| crystal | space group | system | method | remark | result | measured |
|---|---|---|---|---|---|---|
| MnP-type IrSi | Pnma | (110) surface, 8.4 Å film | DFT-LDA | doubtful: it includes the strain energy of another functional's geometry | surface energy σ 2.59 J/m^2 | - |
| Ti2IrGe2 | C2/m | (001) surface, 8.4 Å film | TM | doubtful: it includes the strain energy of another functional's geometry | surface energy σ 1.69 J/m^2 | - |
| NbSi4C5 | I-4m2 | Ge substituting for C (site 2 of 3), 1 in 25 | r2SCAN meta-GGA | - | energy of substitution 3.84 eV | - |
| hexagonal SnAgSc | P6₃mc | (101̄0) face, d_slab = 15.8 Å | DFT-LDA | - | work function Φ 4.79 eV | - |
| GdSF | P4/nmm | neutral F vacancy, 24-atom cell | PBEsol+SOC | doubtful | total spin moment ms of the cell 54.85 μB; highest spin moment of any atom 6.686 μB; maximum absolute site-resolved orbital moment m_orb 0.149 μB | - |
| orthorhombic PdRb₂N₂O₄Cl₂ | Cmce | neutral Cu at an interstitial site, 44-site supercell | r2SCAN+D3(BJ) | - | total spin moment ms of the cell 1 μB; highest spin moment of any atom 0.260 μB | - |
| rhombohedral stannic sulfide | R3̄m | - | RS-DDH | - | calculated maximum gap around the Fermi energy 1.891 eV; calculated energy separation between the highest filled and lowest empty states 1.891 eV | SnS2 (CdI2 type, berndtite, P-3m1): band gap = 2.2 eV |
| hexagonal Zn₆TiSc₂ | P6/mmm | - | PET-OMat-S (machine-learned potential) | - | shear modulus (VRH average) 47.93 GPa; VRH Young's modulus 120.4 GPa; second-order elastic constant C11 178.7 GPa; second-order elastic constant C12 46.85 GPa; second-order elastic constant C13 49.46 GPa; second-order elastic constant C33 109.8 GPa | - |
| monoclinic potassium octahydridotriborate | P2₁/m | - | MGGAC | - | calculated maximum gap around the Fermi energy 6.846 eV; calculated energy separation between the highest filled and lowest empty states 6.846 eV | - |
| Mg3CdZn4O8 | P3m1 | neutral Zn-on-Mg antisite (site 2 of 3), 48-atom cell | HSE06 hybrid DFT | - | calculated maximum gap around the Fermi energy 2.146 eV; calculated energy separation between the highest filled and lowest empty states 2.146 eV | - |
| Sc2S3 | Fddd | Mo substituting for Sc (site 1 of 2), 1 in 16 | r2SCAN meta-GGA | - | lattice parameter a 7.412 Å; b-axis length 10.40 Å; c-axis length 22.00 Å; average bond length at the dopant site (6 nearest neighbors) 2.528 Å; relative change in volume per atom -0.766 % | - |
| Sr2HfBiO6 | C2/m | - | r2SCAN meta-GGA | - | average distance d_avg from Sr to the 5 nearest atoms 2.586 Å | - |
| monoclinic Sc₇Y₃ | C2/m | (100) face, d_slab = 8.3 Å | DFT (PBEsol) | - | work function Φ 3.12 eV | - |
| monoclinic IrSbAs | P2₁/c | (010) face, d_slab = 9.5 Å | r2SCAN meta-GGA | - | calculated band gap Eg 0.00 eV | bulk IrSbAs (phase not stated): band gap = 0.4 eV (ceramic, approximate thermal gap, sintered sample, data up to 800 K, resistivity versus temperature) |
| NiSi2 | I4/mmm | Au substituting for Ni, under -0.75% of biaxial strain in the (001) plane, 25% Au | rev-vdW-DF2 | - | electronic density of states near the Fermi level (within about 0.4 eV) 0.338 states/eV per atom | - |
| Mg2Cd3Se3Te2 | Cm | neutral Te-on-Se antisite (site 3 of 3), 30-atom cell | DFT (PBEsol) | - | calculated maximum gap around the Fermi energy 0.454 eV; calculated energy separation between the highest filled and lowest empty states 0.454 eV | - |
| tetragonal Ir₂Ta | I4₁/amd | (101) face, d_slab = 7.7 Å | HSE03 | - | electronic density of states near the Fermi level (within about 0.2 eV) 0.550 states/eV per atom | - |
| ThSi2-type YSi2 | I41/amd | (110) surface, 13.8 Å film | DFT-LDA | - | electronic density of states near the Fermi level (within about 0.2 eV) 0.475 states/eV per atom | - |
| orthorhombic AlLa₂Si | Pmc2₁ | neutral vacancy on the La sublattice (15-fold site), 32-site supercell | r2SCAN+SOC | - | electronic density of states near the Fermi level (within about 0.4 eV) 0.814 states/eV per atom | - |
| rhombohedral Bi₂YLa | R3̄m | P-on-Bi substitution, sublattice concentration 1/14 | DFT-LDA | - | electronic density of states near the Fermi level (within about 0.4 eV) 0.191 states/eV per atom | - |
| trirutile-type nickel tantalate | - | - | HLE16 | - | highest spin moment of any atom 1.523 μB | ordered moment = 1.93 μB (for Ni, at 2 K, by neutron diffraction, on a powder) |
| monoclinic SnPb₄Se₅ | C2/m | (110) face, d_slab = 8.1 Å | PET-MAD-S 1.6 (machine-learned potential) | - | surface energy σ 0.36 J/m^2 | - |
| tetragonal IrNaK₂Cl₆ | I4/m | neutral H at an interstitial site, 30-site supercell | HSE06 hybrid DFT | doubtful | calculated maximum gap around the Fermi energy 1.946 eV | - |
| orthorhombic GaB₂As₂Sb | Imm2 | - | r2SCAN meta-GGA | - | electronic density of states near the Fermi level (within about 0.2 eV) 0.066 states/eV per atom | - |